Simulation summary

## Ti5Te (space group C2/m)
GGA-PBEsol results
remark: without LO-TO splitting
maximum zone-center phonon frequency (no LO-TO splitting): 267 1/cm

## monoclinic SrIn2O4 (space group P2_1)
GGA-PBEsol results
remark: without LO-TO splitting
maximum zone-center phonon frequency (no LO-TO splitting): 628 1/cm

## cubic Ag7Sn (space group Fm-3m), (111)-plane biaxial strain: +1.5%
HSE06 results
remark: without LO-TO splitting
maximum zone-center phonon frequency (no LO-TO splitting): 157 1/cm

## PtGe2 (space group Pnnm)
HSE12s results
remark: without LO-TO splitting
maximum zone-center phonon frequency (no LO-TO splitting): 261 1/cm

## hexagonal ScPt2Zn3 (space group P6/mmm)
PET-MAD-S 1.6 (machine-learned potential) results
remark: without LO-TO splitting
maximum zone-center phonon frequency (no LO-TO splitting): 297 1/cm

## monoclinic CsAlSe3 (space group Cc), (001)-plane biaxial strain: +0.8%
B3LYP results
remark: without LO-TO splitting
maximum zone-center phonon frequency (no LO-TO splitting): 391 1/cm

## L10 TiAl
GGA-PBEsol results
remark: without LO-TO splitting
maximum zone-center phonon frequency (no LO-TO splitting): 311 1/cm

## triclinic CsGeTeS2 (space group P1)
GGA-PBEsol results
remark: without LO-TO splitting
maximum zone-center phonon frequency (no LO-TO splitting): 478 1/cm

## orthorhombic Ga2S3 (space group Imm2)
r²SCAN results
remark: without LO-TO splitting
maximum zone-center phonon frequency (no LO-TO splitting): 406 1/cm
measured: Ga2S3 (Cc): highest zone-centre phonon 411 cm⁻¹ (powder, infrared spectroscopy)

## orthorhombic TaTi2 (space group Cmmm)
GGA-PBEsol results
remark: without LO-TO splitting
maximum zone-center phonon frequency (no LO-TO splitting): 224 1/cm

## Mg2Bi2S4BrCl (space group Cm)
HSE06 results
remark: without LO-TO splitting
maximum zone-center phonon frequency (no LO-TO splitting): 328 1/cm

## Mg6SO3Se2 (space group P1), +3% biaxial strain in the (100) plane
GGA-PBEsol results
remark: without LO-TO splitting
maximum zone-center phonon frequency (no LO-TO splitting): 522 1/cm

## Lu3GaAlN5 (space group I4mm), on the lattice of Sc3GaAlN5
r²SCAN results
remark: without LO-TO splitting
maximum zone-center phonon frequency (no LO-TO splitting): 857 1/cm

## rhombohedral Mg2SSe (space group R-3m)
r²SCAN results
remark: without LO-TO splitting
maximum zone-center phonon frequency (no LO-TO splitting): 350 1/cm

## tetragonal YAgOSe (space group P4/nmm)
MACE-MPA-0 (machine-learned potential) results
remark: without LO-TO splitting
maximum zone-center phonon frequency (no LO-TO splitting): 433 1/cm

## orthorhombic CaSnPbTe3 (space group Imm2)
GGA-PBEsol results
remark: without LO-TO splitting
maximum zone-center phonon frequency (no LO-TO splitting): 167 1/cm